DFT results

Task: estimate the DFT-PBE result for zinc-blende ZnS (F-43m) (-1% uniaxial strain along [110]).
Answer: volume 20.1 Å³ per atom
As measured, unstrained ZnS (F-43m) has a volume of 19.84 Å³/atom (diffraction).